DFT results

Ba2Cd2Cu4ZnHg in C222 by r2SCAN -> bulk modulus 52 GPa
ordered Mg0.5Cd0.5Se in R3m, -3.6% uniaxial strain along [0001], other dimensions held by r2SCAN -> energy relative to the unstrained cell 9.744 meV/atom, uniaxial stress, positive in tension -3.021 GPa
Ba4N2HI in R-3m, on the lattice of Ba4N2HBr by PBEsol -> calculated band gap 0.85 eV
AlB2N2P in I-4m2 by PBEsol -> elastic constant C13 136.9 GPa, elastic constant C33 397.1 GPa, elastic constant C44 199.4 GPa, Poisson's ratio (Hill average) 0.195, Vickers hardness (empirical estimate) 25.11 GPa, longitudinal speed of sound in a polycrystal 11.71 km/s
HfTi3Si2C6 in P3m1, -1.5% biaxial strain in the (0001) plane by r2SCAN -> lowest optical phonon at the zone centre (negative if imaginary) 21.78 cm⁻¹
ZrRuAl in Cmcm by MACE-MPA-0 (machine-learned potential) (remark: without LO-TO splitting) -> highest zone-center phonon 331 cm⁻¹
Hf3Se4Te2 in C2/m, -1.5% biaxial strain in the (100) plane by HSE06+D3(BJ) -> calculated band gap 0.00 eV
NbCo4Al in F-43m, -0.75% uniaxial strain along [001] by LDA -> density of states within about 0.2 eV of the Fermi level 1.166 states/eV per atom, energy relative to the unstrained cell 0.495 meV/atom, uniaxial stress, positive in tension -1.725 GPa
WNbCSn in P-3m1 by PBEsol+SOC -> density of states within about 0.2 eV of the Fermi level 0.570 states/eV per atom
Zn3S2Te in Imm2 by PBEsol -> formation energy -0.65 eV per atom
MgHg3O4 in Cmmm by PBEsol -> formation energy -0.81 eV per atom
Nb2C in P-3m1, +0.8% biaxial strain in the (10-10) plane by LAK -> density of states within about 0.2 eV of the Fermi level 0.286 states/eV per atom, mean Fermi velocity 3.723 10⁵ m/s, energy relative to the unstrained cell 2.065 meV/atom, mean in-plane stress, positive in tension 3.158 GPa
TiCoPtAl in I-4m2 by LDA -> mean Fermi velocity 2.187 10⁵ m/s
WO3 in Pbcn, +1% uniaxial strain along [100] by r2SCAN (remark: without LO-TO splitting) -> highest zone-center phonon 1081 cm⁻¹
Zr2Se in P63/mmc by r2SCAN -> volume 21.9 Å³ per atom; vs lab value: Zr2Se (Pnnm): volume 19.98 Å³/atom (diffraction)
Ga3BN2P2 in P-4m2 by rev-vdW-DF2 -> volume 13.8 Å³ per atom